We ran HSE06 on ZnS (space group P3m1) (+2% biaxial strain in the (10-10) plane) and found that its theoretical lowest direct band-gap energy E_dir is 3.066 eV, its energy difference ΔE with respect to the unstrained lattice is 6.599 meV per atom and its mean in-plane normal stress in the tension-positive convention is 2.606 GPa. In experiments on unstrained ZnS (cubic, F-43m), the band gap is 3.68 eV (298 K).
We ran HSE06 on C15 Laves phase Pt2Ba and found that its density of states within about 0.2 eV of the Fermi energy is 0.360 states/eV per atom.
When Zn4Pt2Ba (space group I4/mmm) is calculated with vdW-DF-cx, the atomic volume is 17.3 A^3/atom.
We ran HSE06 on SnBi2CaO6 (space group R3) (+0.5% uniaxial strain along [11-20]) and found that its atomic volume is 15.1 A^3/atom.
We ran r²SCAN+D3(BJ) on NbAl2KO6 (space group C2/m) and found that its mean clamped-ion dielectric constant is 3.526 and its long-wavelength index of refraction (isotropic average) is 1.878.
When In3AlO4F4 (space group P3m1) is calculated with SevenNet-0 (machine-learned potential), the atomic volume is 14.9 A^3/atom.
When D022 Ni3Ta (-3.6% biaxial strain in the (001) plane, other dimensions held) is calculated with EAM (force field) (remark: without LO-TO splitting), the highest-frequency Γ mode without LO–TO splitting is 330 1/cm.
When AgAu (space group Pmma) is calculated with PBEsol, the vt (polycrystal) is 1.552 km s⁻¹ and the Debye temperature derived from elastic moduli is 203.8 K.
We ran SOGGA on AuPdRhZr (space group Pmmm) (+0.8% uniaxial strain along [010]) and found that its density of states within about 0.2 eV of the Fermi energy is 0.182 states/eV per atom, its ⟨vF⟩ is 3.787 10⁵ m/s, its energy difference ΔE with respect to the unstrained lattice is 0.618 meV per atom and its axial stress under uniaxial loading (tensile positive) is 1.602 GPa.
We ran r²SCAN on AlZnAsS (space group R3m) (+3% biaxial strain in the (10-10) plane) and found that its lowest zone-center optical phonon frequency (negative if imaginary) is 76.80 1/cm, its mean clamped-ion dielectric constant is 6.856 and its long-wavelength index of refraction (isotropic average) is 2.618.
When TiSn (space group P63/mmc) is calculated with PBEsol, the heat of formation is -0.15 eV atom⁻¹.
We ran PET-MAD-S 1.6 (machine-learned potential) on CaPbSO6 (space group P312) and found that its elastic stiffness coefficient c44 is 44.32 GPa, its Poisson's ratio (Voigt–Reuss–Hill average) is 0.293, its longitudinal wave velocity of the polycrystalline aggregate is 5.713 km s⁻¹, its vt (polycrystal) is 3.090 km s⁻¹ and its Debye temperature derived from elastic moduli is 443.6 K.
We ran r²SCAN on InWTi2 (space group P4/mmm) (+3% uniaxial strain along [110], other dimensions held) and found that its lowest zone-center optical phonon frequency (negative if imaginary) is 110.7 1/cm.
We ran PET-OMat-S+D3(BJ) (machine-learned potential) on Rb2TiCl4Br2 (space group I4/mmm) (+2.4% biaxial strain in the (001) plane) and found that its lowest zone-center optical phonon frequency (negative if imaginary) is 22.23 1/cm.
We ran r²SCAN on SrHfF6 (space group Fm-3m) (remark: without LO-TO splitting) and found that its highest-frequency Γ mode without LO–TO splitting is 629 1/cm.
We ran HSE06 on SnPb3S4 (space group R-3m) and found that its heat of formation is -0.51 eV atom⁻¹.
When NaLi2BiBr6 (space group R-3) (+2.25% biaxial strain in the (0001) plane, other dimensions held) is calculated with PBEsol, the static dielectric constant ε0 is 11.5.
We ran rVV10 on InSbS3 (space group C2/m) (+0.5% biaxial strain in the (100) plane) (remark: without LO-TO splitting) and found that its highest-frequency Γ mode without LO–TO splitting is 294 1/cm.
We ran r²SCAN on Ca3SiO (space group Imma) (-3.6% uniaxial strain along [010], other dimensions held) and found that its energy difference ΔE with respect to the unstrained lattice is 12.64 meV per atom and its axial stress under uniaxial loading (tensile positive) is -5.655 GPa.
We ran r²SCAN on GaIn2Y6P3 (space group C2/m) (+0.5% biaxial strain in the (010) plane) and found that its atomic volume is 25.9 A^3/atom.
We ran r²SCAN on AlInPd2 (space group P4/mmm) and found that its density of states within about 0.2 eV of the Fermi energy is 0.305 states/eV per atom, its intraband plasma frequency ωp (isotropic average) is 7.525 eV, its basal-plane Drude plasma energy ħω_p is 7.825 eV, its c-axis Drude plasma frequency is 6.884 eV, its ρ0λ averaged over transport directions is 9.417 10⁻¹⁶ Ω m² and its ρ0λ within the basal plane is 8.630 10⁻¹⁶ Ω m².
When Zn2CuZr (space group F-43m) is calculated with PBEsol, the room-temperature resistivity is 19.9 μΩ·cm.
When Tl3AsSe3 (space group R3m) (at 1 GPa) is calculated with r²SCAN, the atomic volume is 28.8 A^3/atom. Experiment gives Tl3AsSe3 (R3m) at ambient pressure a volume of 28.50 Å³/atom (diffraction).
We ran rev-vdW-DF2 on Ni4AuPdRh2Ge4 (space group I4mm) (+1.6% biaxial strain in the (001) plane) and found that its theoretical band gap is 0.00 eV.
When FeCo2PdN (space group P4/mmm) (+3.38% shear strain between [110] and [001]) is calculated with OFR2, the density of states within about 0.2 eV of the Fermi energy is 0.659 states/eV per atom, the spin polarisation near the Fermi level is -59.87 %, the largest local magnetic moment (spin contribution) is 2.781 μB, the energy difference ΔE with respect to the unstrained lattice is 3.147 meV per atom and the τ is 2.679 GPa.
We ran MACE-MPA-0 (machine-learned potential) on tetragonal rutile SnO2 (-1% uniaxial strain along [001]) (remark: without LO-TO splitting) and found that its highest-frequency Γ mode without LO–TO splitting is 708 1/cm. In the lab, unstrained SnO2 (rutile, P42/mnm) shows a highest zone-centre phonon of 782 cm⁻¹ (single crystal, B2g).
When Ga2RhRu (space group Fm-3m) is calculated with LAK (remark: doubtful), the ⟨vF⟩ is 8.660 10⁵ m/s.
We ran MACE-MPA-0 (machine-learned potential) on GaRhSr (space group P4/nmm) (+1.5% biaxial strain in the (001) plane) and found that its energy difference ΔE with respect to the unstrained lattice is 2.824 meV per atom and its mean in-plane normal stress in the tension-positive convention is 1.200 GPa.
We ran r²SCANh on HgMgGe2As4 (space group I-4) (+2.4% uniaxial strain along [001]) and found that its theoretical band gap is 0.81 eV.
When Cr3TiN4 (space group Pm-3m) is calculated with BEEF-vdW (remark: not the ground state; doubtful: the cell and its end members may not have kept one structure), the mixing enthalpy with respect to Fm-3m TiN and Fm-3m CrN is -40.85 meV per atom.
We ran mBEEF on CuPt2W (space group P4/mmm) and found that its theoretical band gap is 0.00 eV.
We ran HISS on V3PdAu (space group Fmm2) and found that its atomic volume is 14.1 A^3/atom.